Simulation summary

PET-OMAD-S (machine-learned potential) run on potassium thiotellurite [#9] finished: formation energy from the elements = -0.72 eV atom⁻¹
PBEsol run on strontium aluminate [#4] finished: formation energy from the elements = -3.09 eV atom⁻¹; vs experiment: formation enthalpy -2325 kJ/mol (298 K, Barin's thermochemical tables)
SCAN run on Zr4MgSn [#97] (remark: doubtful: it includes the strain energy of another functional's geometry) finished: formation energy from the elements = -0.21 eV atom⁻¹
PBEsol run on half-Heusler ZrRuTe finished: formation energy from the elements = -0.71 eV atom⁻¹
PBEsol run on Ta4C3Si [#25] finished: formation energy from the elements = -0.09 eV atom⁻¹
vdW-DF3-opt2 run on Ag3AuS2 [#155] finished: formation energy from the elements = -0.06 eV atom⁻¹
GAM run on In4BiSb2Se [I-42m] finished: formation energy from the elements = -0.07 eV atom⁻¹
r2SCAN run on SrCaMg4Zn2Sn2 [#38] finished: formation energy from the elements = -0.36 eV atom⁻¹
PBEsol run on NbRhCo2Ni2 [#44] finished: formation energy from the elements = -0.20 eV atom⁻¹
r2SCAN run on Ga4Al2As5Sb [#156] finished: formation energy from the elements = -0.42 eV atom⁻¹
SCAN+rVV10 run on Mg2BN2Br [#15] finished: formation energy from the elements = -1.38 eV atom⁻¹
rev-vdW-DF2 run on VSn2S2Se4 [#156] (remark: doubtful: it includes the strain energy of another functional's geometry) finished: formation energy from the elements = -0.47 eV atom⁻¹